First-principles data

| compound | symmetry | case | functional | remark | result | experiment |
|---|---|---|---|---|---|---|
| rock salt scandium monosulphide | - | - | DFT-PBEsol | - | average DOS within approximately ±0.4 eV of the Fermi level 0.533 states/eV per atom | - |
| Pt3SSe3Te2 | Cm | neutral v_Pt center (next to 5 Se and 1 Te), 27-atom host supercell | rev-vdW-DF2 | doubtful: the average over energy may be far from the value at the Fermi level itself, and can even change the other way | average DOS within approximately ±0.4 eV of the Fermi level 0.287 states/eV per atom | - |
| Ti12Al4C7P | P-6m2 | distant pair | DFT-r2SCAN | - | average DOS within approximately ±0.4 eV of the Fermi level 0.320 states/eV per atom; pair interaction energy (negative = attractive) -0.202 eV | - |
| 1T-palladium disulfide | P-3m1 | - | vdW-DF-C09 | - | average DOS within approximately ±0.4 eV of the Fermi level 0.333 states/eV per atom | - |
| AuCu5Sn3Bi3 | P3m1 | - | AM05 | - | average DOS within approximately ±0.4 eV of the Fermi level 0.390 states/eV per atom | - |
| titanium vanadium aluminum nitride (Ti5V3Al2N6) | P3m1 | Bi_Ti center (site 2 of 5), 20% Bi doping | DFT-PBEsol | - | average DOS within approximately ±0.4 eV of the Fermi level 0.431 states/eV per atom | - |
| titanium tantalum silicide (Ti5Ta5Si6) | Amm2 | - | HSEsol | - | average DOS within approximately ±0.4 eV of the Fermi level 0.513 states/eV per atom | - |
| Ca2Pd4Ge3Si | P-4m2 | neutral v_Pd center (site 3 of 3), 30-atom host supercell | DFT-PBEsol | - | average DOS within approximately ±0.4 eV of the Fermi level 0.473 states/eV per atom | - |
| intermetallic IrRh | Pmmn | neutral Ir_Rh center, 32-atom host supercell | DFT-r2SCAN | - | average DOS within approximately ±0.4 eV of the Fermi level 1.045 states/eV per atom | - |
| intermetallic LiMoOsAl | F-43m | - | optB88-vdW | - | average DOS within approximately ±0.4 eV of the Fermi level 0.231 states/eV per atom | - |
| CoVS3 | P21/m | neutral S vacancy (4-fold site), 30-atom cell | rVV10 | doubtful | average DOS within approximately ±0.4 eV of the Fermi level 0.648 states/eV per atom; electron spin polarization in an energy window around E_F 3.34 %; net μ_spin per cell 0.926 Bohr magnetons; maximum local spin moment 0.644 Bohr magnetons | - |
| lanthanum iron zinc carbide (La2FeZnC) | P4/mmm | Cd_Zn center, 1 out of 6 | HISS | doubtful: the cells may be in different spin or electronic states, so their differences needn't come from the stated change | average DOS within approximately ±0.4 eV of the Fermi level 0.530 states/eV per atom | - |
| Lu5Ge3C | P63/mcm | neutral Ge-on-C antisite, 36-atom cell | HISS | - | average DOS within approximately ±0.4 eV of the Fermi level 0.290 states/eV per atom | - |
| scandium iridium oxide (ScIrO4) | P21/c | - | MS-PBEl | - | average DOS within approximately ±0.4 eV of the Fermi level 0.562 states/eV per atom | - |
| intermetallic Pd3NiSn6 | P21/c | - | DFT-HSE06 | - | average DOS within approximately ±0.4 eV of the Fermi level 0.331 states/eV per atom | - |
| intermetallic Sr5PtAg2 | P-1 | - | DFT-r2SCAN | - | average DOS within approximately ±0.4 eV of the Fermi level 0.566 states/eV per atom | - |
| Cu2SiTe3 | Cm | neutral Cu_Si center, 30-atom host supercell | DFT-HSE06 | - | average DOS within approximately ±0.4 eV of the Fermi level 0.265 states/eV per atom | - |
| TiIr3O8 | R-3 | F substituting for O (next to 3 Ir), 1 in 16 | optB88-vdW | - | average DOS within approximately ±0.4 eV of the Fermi level 0.478 states/eV per atom | - |
| manganese iron germanide (Mn2FeGe) | P4/mmm | Ti_Mn center, 1 out of 16 | DFT-PBEsol | - | average DOS within approximately ±0.4 eV of the Fermi level 0.812 states/eV per atom; electron spin polarization in an energy window around E_F 15.76 %; net μ_spin per cell 43.78 Bohr magnetons; maximum local spin moment 2.106 Bohr magnetons | - |
| Pd9Cu2Bi | P4/mmm | - | DFT-PBEsol | - | average DOS within approximately ±0.4 eV of the Fermi level 0.846 states/eV per atom | - |
| intermetallic RuCu5 | C2/m | - | DFT-HSE06 | - | average DOS within approximately ±0.4 eV of the Fermi level 0.306 states/eV per atom | - |
| RuIn2 | P4/mmm | - | DFT-HSE06 | - | average DOS within approximately ±0.4 eV of the Fermi level 0.341 states/eV per atom | - |
| PtIn2 | Fm-3m | - | TPSS | - | average DOS within approximately ±0.4 eV of the Fermi level 0.386 states/eV per atom | - |
| erbium iridium silicide (ErIr2Si2) | I4/mmm | - | r2SCAN+SOC | - | average DOS within approximately ±0.4 eV of the Fermi level 0.660 states/eV per atom; maximum local spin moment 2.692 Bohr magnetons; largest magnitude of the atomic orbital moment μ_L 1.020 Bohr magnetons | ordered moment = 8.76 μB (for Er, neutron diffraction and Mössbauer study) |
| cobalt aluminum silicide (Co2AlSi2) | P-3m1 | - | HSE03 | - | average DOS within approximately ±0.4 eV of the Fermi level 0.247 states/eV per atom | - |
| La6AuGa | C2/m | In substituting for Ga, 1 in 4 | DFT-r2SCAN | doubtful: the cells may differ in a second way, such as a distortion that only some of them made, so their differences needn't come from the stated change | average DOS within approximately ±0.4 eV of the Fermi level 1.170 states/eV per atom | - |
| lanthanum zirconium nitride (LaZrN2) | R-3m | P_N center, 1 out of 14 | DFT (LDA) | - | average DOS within approximately ±0.4 eV of the Fermi level 0.287 states/eV per atom | - |
| intermetallic TiRhCu4 | F-43m | neutral v_Rh center, 24-atom host supercell | DFT-PBEsol | - | average DOS within approximately ±0.4 eV of the Fermi level 0.618 states/eV per atom | - |
| TiTaCu | P4/nmm | neutral C interstitial, 24-atom cell | BLYP | - | average DOS within approximately ±0.4 eV of the Fermi level 0.849 states/eV per atom | - |
| Mg6ZnGa | Amm2 | - | optB86b-vdW | - | average DOS within approximately ±0.4 eV of the Fermi level 0.384 states/eV per atom | - |
| intermetallic Ca3Ga5 | P21/m | neutral H_i center, 32-atom host supercell | r2SCAN+D3(BJ)-ATM | - | average DOS within approximately ±0.4 eV of the Fermi level 0.286 states/eV per atom | - |
| calcium silver nitride (Ca6Ag16N) | Im-3m | neutral v_Ag center (6-fold site), 46-atom host supercell | r2SCAN+D4 | - | average DOS within approximately ±0.4 eV of the Fermi level 0.356 states/eV per atom | - |